1. GaZnAu$_{2}$La [F222]: DFT (r2SCAN) calculated bandgap 0.0 eV
2. enargite-type Cu$_{3}$SbS$_{4}$, chromium atom occupying a copper lattice site (site 1 of 2), 1 in 12: r2SCAN+rVV10 near-Fermi-level density of states (DOS, window half-width ≈ 0.4 eV) 0.388 states/eV per atom
3. Ni$_{2}$MgSb (110) surface [Fm$\bar{3}$m], 8.6 Å film: DFT (r2SCAN) surface energy σ 0.8 J/m^2
4. PtPdFe$_{2}$Hf$_{4}$Sb$_{4}$ [I$\bar{4}$]: DFT (r2SCAN) (remark: doubtful) orientationally averaged effective hole mass (harmonic average) 1.258 mₑ
5. VAgAl2 [P4/mmm], (110) surface, 9.7 Å film: vdW-DF-C09 (remark: doubtful: it includes the strain energy of another functional's geometry) surface energy σ 1.8 J/m^2
6. Ga$_{2}$MoTa$_{3}$C$_{2}$ (11$\bar{2}$0) surface [P3m1], 4.6 Å film: vdW-DF3-opt1 near-Fermi-level density of states (DOS, window half-width ≈ 0.2 eV) 0.571 states/eV per atom
7. hexagonal Pt$_{3}$U (0001) surface, 7.4 Å film: DFT (LDA) near-Fermi-level density of states (DOS, window half-width ≈ 0.2 eV) 1.991 states/eV per atom, electron spin polarization in an energy window around E$_{F}$ 83.37 %, maximum atom-resolved spin moment 1.572 Bohr magnetons
8. Sn$_{2}$PtPdS$_{8}$ [P$\bar{1}$]: GLLB-SC orientationally averaged effective hole mass (harmonic average) 0.668 mₑ
9. Pt$_{2}$Mo (001) surface [Immm], 4.1 Å film: DFT-PBEsol surface energy σ 2.8 J/m^2
10. MoP$_{2}$ [Cmc2$_{1}$]: DFT (r2SCAN) unit cell dimension a 3.163 Å, length of lattice vector b 11.20 Å, lattice parameter c 5.001 Å [experiment: a = 3.145, b = 11.184, c = 4.984 Å (X-ray powder diffraction, on the paper's own axes)]
11. Os$_{2}$B$_{3}$ [P6$_{3}$/mmc]: DFT-PBEsol near-Fermi-level density of states (DOS, window half-width ≈ 0.4 eV) 0.184 states/eV per atom
12. Cu$_{5}$AgNi (11$\bar{2}$0) surface [R3m], 6.5 Å film: WC calculated bandgap 0.0 eV
13. Ga$_{4}$Au$_{6}$Sr [P$\bar{6}$m2], tin atom occupying a gallium lattice site (9-fold site), 1 in 12: MACE-MPA-0 (machine-learned potential) energy of substitution 0.3 eV
14. W [Pm-3n], Hf substituting for W (12-fold site), 1 in 32: DFT (r2SCAN) near-Fermi-level density of states (DOS, window half-width ≈ 0.4 eV) 0.436 states/eV per atom
15. Pd$_{14}$VSc [P4/mmm], neutral scandium-on-palladium antisite (site 3 of 5), 32-atom cell: r2SCAN+rVV10 near-Fermi-level density of states (DOS, window half-width ≈ 0.4 eV) 0.931 states/eV per atom, electron spin polarization in an energy window around E$_{F}$ 15.39 %, total spin moment m$_{s}$ of the cell 3.416 Bohr magnetons, maximum atom-resolved spin moment 1.751 Bohr magnetons
16. PtVTiSe$_{6}$ [Cm], sheet, 2 layers: r2SCAN+D3(BJ) near-Fermi-level density of states (DOS, window half-width ≈ 0.2 eV) 0.186 states/eV per atom, electron spin polarization in an energy window around E$_{F}$ 54.83 %, maximum atom-resolved spin moment 1.359 Bohr magnetons